Simulation summary

Q: What does PBEsol+SOC give for Mn$_{2}$NiMg$_{3}$ (space group P4/mmm, no. 123) (at the lattice parameters of Mn$_{2}$NiAl$_{3}$)?
A: The total magnetic moment per atom is 0.89 μ_B/atom.

Q: What does r2SCAN meta-GGA give for Cr$_{2}$Ti$_{3}$O$_{8}$ (space group C2/m, no. 12)?
A: The D$_{calc}$ is 4.616 g/cc, the nearest-neighbor distance averaged over all atoms is 1.948 Å, the lattice constant a is 9.231 Å, the unit-cell edge length b is 5.902 Å, the unit-cell edge length c is 4.960 Å and the angle between the a and c axes of the conventional cell is 90.70 degrees.

Task: estimate the PBEsol+DMFT result for VTe$_{2}$ (space group R3m, no. 160) (at 1.5 GPa).
Answer: long-time d-shell moment in the paramagnet (maximum over sites) 0.734 Bohr magnetons, max. instantaneous d moment 2.007 Bohr magnetons and effective mass enhancement 1.722

Task: estimate the BEEF-vdW result for Mg$_{2}$MnSe$_{3}$ (space group Imm2, no. 44) (at 4 GPa).
Answer: total magnetic moment per atom 0.83 μ_B/atom

In the lab, unstrained Hf3N4 (cubic (c-Hf3N4), I-43d) shows a band gap of 1.8 eV.
Q: What does GW (G₀W₀@PBEsol) give for cubic Hf3N4 (space group I-43d) (+1.5% biaxial strain in the (110) plane)?
A: The calculated minimum vertical band gap is 1.643 eV.

Q: What does r2SCAN meta-GGA give for PuGe$_{3}$ (space group P4/mmm, no. 123)?
A: The electronic density of states near the Fermi level (within about 0.4 eV) is 0.965 states/eV per atom and the maximum atom-resolved spin moment is 5.090 Bohr magnetons.

Task: estimate the r2SCAN meta-GGA result for CaCu$_{4}$SbAs (space group Cmmm, no. 65).
Answer: V/N 16.8 Å³ per atom

Q: What does DFT (PBEsol) give for Mn$_{2}$RuAuSb$_{2}$ (space group P$\bar{4}$m2, no. 115) (uniaxial strain ∥ [110]: +3%)?
A: The total magnetic moment per atom is 1.18 μ_B/atom.

Task: estimate the DFT (PBEsol) result for Sn2Si4C5Ge (space group Pmm2) (remark: without LO-TO splitting).
Answer: highest phonon wavenumber at q = 0 (without LO–TO splitting) 784 cm-1

In the lab, In7Te10 (R32) at ambient pressure shows a volume of 35.52 Å³/atom (diffraction).
Task: estimate the r2SCAN meta-GGA result for In$_{7}$Te$_{10}$ (space group R32, no. 155) (at 1.5 GPa).
Answer: V/N 35.3 Å³ per atom

Task: estimate the PET-MAD-S 1.6 (machine-learned potential) result for BaYPb (space group I4/mmm) (remark: without LO-TO splitting).
Answer: highest phonon wavenumber at q = 0 (without LO–TO splitting) 146 cm-1

Task: estimate the DFT (PBEsol) result for V3Cr3Sb2 (space group R32) (at 20 GPa).
Answer: electronic density of states near the Fermi level (within about 0.2 eV) 0.703 states/eV per atom

Q: What does DFT (PBEsol) give for ordered Hg$_{0.25}$Zn$_{0.75}$Se$_{0.5}$Te$_{0.5}$ (space group Pmm2, no. 25)?
A: The ΔH$_{f}$ is -0.42 eV atom⁻¹.

Task: estimate the DFT-LDA result for C$_{10}$H$_{8}$ClNO$_{2}$S (space group P$\bar{1}$, no. 2) (remark: doubtful).
Answer: CBM effective mass 4.01 mₑ

Q: What does DFT-LDA give for Bi$_{2}$CN$_{2}$O$_{2}$ (space group P$\bar{3}$m1, no. 164)?
A: The ΔH$_{f}$ is -0.68 eV atom⁻¹.

Task: estimate the HSE06 hybrid DFT result for YInAl$_{2}$O$_{6}$ (space group Cm, no. 8).
Answer: calculated VBM–CBM gap 4.37 eV

Q: What does MACE-MPA-0 (machine-learned potential) give for Mg$_{5}$FeNi$_{2}$O$_{8}$ (space group P4/mmm, no. 123) (remark: not the ground state)?
A: The incompressibility is 136 GPa.

Task: estimate the r²SCAN+rVV10 result for CrBrI$_{2}$ (space group Cmcm, no. 63) (remark: not the ground state).
Answer: hole effective mass m$_{h}$* harmonically averaged over directions 1.475 mₑ, maximum atom-resolved spin moment 3.040 Bohr magnetons and relative total energy (Ama2 phase taken as zero) -4.95 meV atom⁻¹

Q: What does HSE06 hybrid DFT give for CaOF (space group C2/m)?
A: The calculated minimum vertical band gap is 6.320 eV, the Voigt–Reuss–Hill shear modulus is 44.11 GPa, the Young's modulus (Voigt–Reuss–Hill average) is 113.5 GPa, the Poisson's ratio (Voigt–Reuss–Hill average) is 0.287, the speed of sound (longitudinal, polycrystalline) is 6.845 km s⁻¹ and the polycrystalline transverse sound velocity is 3.742 km s⁻¹.

Task: estimate the vdW-DF-cx result for HfAu$_{4}$Cd (space group C2/m, no. 12) (remark: doubtful: it includes the strain energy of another functional's geometry).
Answer: ΔH$_{f}$ -0.40 eV atom⁻¹

Q: What does DFT (PBEsol) give for BaPdNiAl$_{5}$ (space group Imm2, no. 44)?
A: The ΔH$_{f}$ is -0.55 eV atom⁻¹.

Q: What does HSE06 hybrid DFT give for Ga$_{3}$B$_{3}$As$_{4}$Sb$_{2}$ (space group P3m1, no. 156)?
A: The V/N is 19.6 Å³ per atom.

Q: What does r2SCAN meta-GGA give for Zr$_{2}$O (space group P$\bar{3}$m1, no. 164)?
A: The electronic density of states near the Fermi level (within about 0.2 eV) is 0.291 states/eV per atom, the average electron speed at the Fermi level is 5.595 10⁵ m/s, the Voigt–Reuss–Hill shear modulus is 96.25 GPa, the Young's modulus (Voigt–Reuss–Hill average) is 243.3 GPa, the C11 is 309.1 GPa and the C12 is 88.81 GPa.

Task: estimate the PET-OMat-S (machine-learned potential) result for TiCrIrZn (space group F$\bar{4}$3m, no. 216) (uniaxial strain ∥ [001]: -3%).
Answer: V/N 14.2 Å³ per atom